DFT results

Ge2SiN4 (space group Pm) | LDA | cell length a 7.847 Å | unit-cell parameter b 3.005 Å | c 7.857 Å | volumetric mass density 4.739 g/cm^3 | mean nearest-neighbour (NN) spacing 1.773 Å | conventional unit-cell parameter β 119.8 deg
NbP (space group I4₁md), P = 2.5 GPa | PBEsol | cell length a 3.310 Å | c 11.21 Å | volumetric mass density 6.703 g/cm^3 | mean nearest-neighbour (NN) spacing 2.507 Å | min. Nb–1NN distance 2.507 Å | longest Nb bond length in the first coordination shell 2.514 Å; vs lab value: NbP (I41md) at ambient pressure: a = 3.332 Å; NbP (β, I41md) at ambient pressure: density 6.54 g/cm³ (X-ray)
Ge2Al2Te5 (space group P-3m1), -2.4% biaxial strain in the (0001) plane | rev-vdW-DF2 | cell length a 4.006 Å | c 17.17 Å | volumetric mass density 5.826 g/cm^3 | mean nearest-neighbour (NN) spacing 2.836 Å | min. Te–1NN distance 2.704 Å | longest Te bond length in the first coordination shell 2.969 Å
ordered Mg₀.₅Zn₀.₅O (space group P4̄m2) | PBEsol | cell length a 3.252 Å | c 4.482 Å | volumetric mass density 4.264 g/cm^3 | mean nearest-neighbour (NN) spacing 1.971 Å | min. Mg–1NN distance 1.967 Å | longest Mg bond length in the first coordination shell 1.967 Å
Mn3FeP4 (space group Pm), -0.75% biaxial strain in the (010) plane | PBE | cell length a 5.133 Å | unit-cell parameter b 3.163 Å | c 5.773 Å | volumetric mass density 6.104 g/cm^3 | mean nearest-neighbour (NN) spacing 2.248 Å | min. Fe–1NN distance 2.228 Å
NbWS₄ (space group P6̄m2) | PBE+D3(BJ) | cell length a 3.224 Å | c 11.99 Å | volumetric mass density 6.233 g/cm^3 | mean nearest-neighbour (NN) spacing 2.434 Å | min. Nb–1NN distance 2.448 Å | longest Nb bond length in the first coordination shell 2.448 Å
ZnPbO₂ (space group P4mm) | rev-vdW-DF2 | cell length a 4.009 Å | c 4.073 Å | volumetric mass density 7.726 g/cm^3 | mean nearest-neighbour (NN) spacing 2.118 Å
ordered GaP₀.₆As₀.₄ (space group R3m), (0001) biaxial strain, ε = +1.2% | PBE | cell length a 4.007 Å | c 48.28 Å | volumetric mass density 4.388 g/cm^3 | mean nearest-neighbour (NN) spacing 2.412 Å | min. P–1NN distance 2.386 Å | longest P bond length in the first coordination shell 2.434 Å
In₃Cu₅O₄ (space group C2), (100) biaxial strain, ε = +0.75% | PBE | cell length a 6.219 Å | unit-cell parameter b 7.453 Å | c 9.287 Å | volumetric mass density 5.647 g/cm^3 | mean nearest-neighbour (NN) spacing 1.984 Å | min. Cu–1NN distance 1.839 Å
Co₂Cu (space group P3̄m1) | PBEsol | cell length a 2.465 Å | c 6.101 Å | volumetric mass density 9.380 g/cm^3 | mean nearest-neighbour (NN) spacing 2.411 Å | min. Cu–1NN distance 2.465 Å | longest Cu bond length in the first coordination shell 2.532 Å
ordered ZrW₀.₅Mo₁.₅N₃ (space group P3m1), (112̄0) biaxial strain, ε = +2% | r²SCAN | cell length a 2.954 Å | c 17.77 Å | volumetric mass density 9.288 g/cm^3 | mean nearest-neighbour (NN) spacing 2.210 Å | min. N–1NN distance 2.174 Å | longest N bond length in the first coordination shell 2.369 Å
ScBiAl₂O₆ (space group R3), (0001) biaxial strain, ε = +1% | PBE | cell length a 5.325 Å | c 13.29 Å | volumetric mass density 6.164 g/cm^3 | mean nearest-neighbour (NN) spacing 1.983 Å | min. O–1NN distance 1.897 Å | longest O bond length in the first coordination shell 2.359 Å
MgCdSe2 (space group P3m1), -0.75% biaxial strain in the (11-20) plane | PBE | cell length a 4.299 Å | c 6.949 Å | volumetric mass density 4.366 g/cm^3 | mean nearest-neighbour (NN) spacing 2.612 Å | min. Cd–1NN distance 2.656 Å | longest Cd bond length in the first coordination shell 2.669 Å
Li₆CS (space group P6̄m2), (0001) biaxial strain, ε = +1.5% | PBEsol (remark: doubtful) | cell length a 4.030 Å | c 7.161 Å | mean nearest-neighbour (NN) spacing 2.181 Å | min. C–1NN distance 2.068 Å | longest C bond length in the first coordination shell 2.559 Å
Tl₂CdSnTe₄ (space group I4̄2m), -0.75% strain applied along the [110] axis | PBE | cell length a 8.667 Å | c 7.320 Å | volumetric mass density 6.947 g/cm^3 | mean nearest-neighbour (NN) spacing 3.031 Å | min. Tl–1NN distance 3.632 Å | longest Tl bond length in the first coordination shell 3.724 Å; vs lab value: unstrained Tl2CdSnTe4 (I-42m): a = 8.425 Å
ordered ZnS₀.₅Se₀.₅ (space group Cm) | PBEsol | cell length a 6.732 Å | unit-cell parameter b 11.66 Å | c 6.729 Å | volumetric mass density 4.835 g/cm^3 | mean nearest-neighbour (NN) spacing 2.350 Å | conventional unit-cell parameter β 109.4 deg
LiInSe2 (space group Pna21), -1% biaxial strain in the (010) plane | PBEsol | cell length a 7.151 Å | unit-cell parameter b 8.516 Å | c 6.749 Å | volumetric mass density 4.521 g/cm^3 | mean nearest-neighbour (NN) spacing 2.531 Å | min. In–1NN distance 2.582 Å; vs lab value: LiInSe2 (Pna21): a = 7.195 Å (powder X-ray diffraction, on the paper's own axes); unstrained LiInSe2 (orthorhombic, Pna21): density 4.47 g/cm³
SrFeCO2 (space group P4/mmm), spins ferromagnetic | PBE | cell length a 4.046 Å | c 3.638 Å | volumetric mass density 5.226 g/cm^3 | mean nearest-neighbour (NN) spacing 2.081 Å
ScNi₆AsP₃ (space group P6̄m2), -1.2% strain applied along the [0001] axis | PBE | cell length a 6.731 Å | c 3.509 Å | volumetric mass density 6.814 g/cm^3 | mean nearest-neighbour (NN) spacing 2.322 Å | min. Ni–1NN distance 2.201 Å | longest Ni bond length in the first coordination shell 2.765 Å
ordered La₂Hf₀.₅Ti₁.₅O₇ (space group R3̄m), (0001) biaxial strain, ε = -2.4% | PBE | cell length a 7.291 Å | c 18.69 Å | volumetric mass density 6.378 g/cm^3 | mean nearest-neighbour (NN) spacing 2.071 Å | min. O–1NN distance 1.963 Å | longest O bond length in the first coordination shell 2.280 Å
VRh2Sn (space group I4/mmm), +1% biaxial strain in the (001) plane | r²SCAN | cell length a 4.152 Å | c 7.138 Å | volumetric mass density 10.13 g/cm^3 | mean nearest-neighbour (NN) spacing 2.737 Å | min. Sn–1NN distance 2.737 Å | longest Sn bond length in the first coordination shell 2.936 Å; vs lab value: unstrained VRh2Sn (tetragonally distorted Heusler, I4/mmm): a = 4.062, c = 7.291 Å
Lu₂AgTl (space group Fm3̄m), P = 6 GPa | PBEsol | cell length a 7.018 Å | volumetric mass density 12.73 g/cm^3 | mean nearest-neighbour (NN) spacing 3.039 Å | min. Tl–1NN distance 3.039 Å | longest Tl bond length in the first coordination shell 3.039 Å | relative change in volume ΔV/V0 -6.394 %
TiCuAl₂ (space group Imm2) | PBE | cell length a 2.738 Å | unit-cell parameter b 8.868 Å | c 4.966 Å | volumetric mass density 4.555 g/cm^3 | mean nearest-neighbour (NN) spacing 2.657 Å | min. Cu–1NN distance 2.631 Å
Mn₂FePtNi₄ (space group Pmm2), (010) biaxial strain, ε = +3% | PBEsol | cell length a 3.681 Å | unit-cell parameter b 3.452 Å | c 7.370 Å | volumetric mass density 10.56 g/cm^3 | mean nearest-neighbour (NN) spacing 2.485 Å | min. Fe–1NN distance 2.455 Å
MgSnZn₂O₄ (space group P4̄2m), +1.6% strain applied along the [001] axis | PBE | cell length a 4.828 Å | c 4.827 Å | volumetric mass density 4.986 g/cm^3 | mean nearest-neighbour (NN) spacing 2.062 Å | min. Mg–1NN distance 2.028 Å | longest Mg bond length in the first coordination shell 2.028 Å
GeSb₂Se₂Te₂ (space group Imm2) | r²SCAN | cell length a 5.798 Å | unit-cell parameter b 6.031 Å | c 12.07 Å | volumetric mass density 5.740 g/cm^3 | mean nearest-neighbour (NN) spacing 2.689 Å | min. Se–1NN distance 2.417 Å
Nb2AlC MAX phase (space group P63/mmc), -0.8% biaxial strain in the (11-20) plane | PBEsol | cell length a 3.076 Å | c 13.73 Å | volumetric mass density 6.592 g/cm^3 | mean nearest-neighbour (NN) spacing 2.326 Å | min. C–1NN distance 2.157 Å | longest C bond length in the first coordination shell 2.168 Å; vs lab value: unstrained Nb2AlC (P63/mmc): a = 3.106 Å (powder, X-ray diffraction), density 6.5 g/cm³ (theoretical density from lattice parameters)
In₃B₃P₅As (space group P3m1) | PBE | cell length a 3.695 Å | c 19.14 Å | volumetric mass density 4.451 g/cm^3 | mean nearest-neighbour (NN) spacing 2.194 Å | min. P–1NN distance 1.960 Å | longest P bond length in the first coordination shell 2.493 Å
MgS (space group P63mc), -2.25% biaxial strain in the (11-20) plane | PBEsol | cell length a 3.970 Å | c 12.67 Å | volumetric mass density 2.114 g/cm^3 | mean nearest-neighbour (NN) spacing 2.428 Å | min. S–1NN distance 2.427 Å | longest S bond length in the first coordination shell 2.442 Å; vs lab value: unstrained MgS (Fm-3m): density 2.68 g/cm³ (pycnometry)
Ru₂HgSi (space group P4/mmm), +1.2% strain applied along the [110] axis | PBEsol | cell length a 2.936 Å | c 6.753 Å | volumetric mass density 12.29 g/cm^3 | mean nearest-neighbour (NN) spacing 2.571 Å | min. Si–1NN distance 2.466 Å | longest Si bond length in the first coordination shell 2.493 Å
Sn₂GaTaO₆ (space group P4/mmm) | PBE | cell length a 3.996 Å | c 8.021 Å | volumetric mass density 7.572 g/cm^3 | mean nearest-neighbour (NN) spacing 2.123 Å
Hf2Ti2AlN3 (space group P63/mmc), +1% biaxial strain in the (0001) plane | r²SCAN | cell length a 3.132 Å | c 23.81 Å | volumetric mass density 8.565 g/cm^3 | mean nearest-neighbour (NN) spacing 2.259 Å | min. Hf–1NN distance 2.203 Å | longest Hf bond length in the first coordination shell 2.266 Å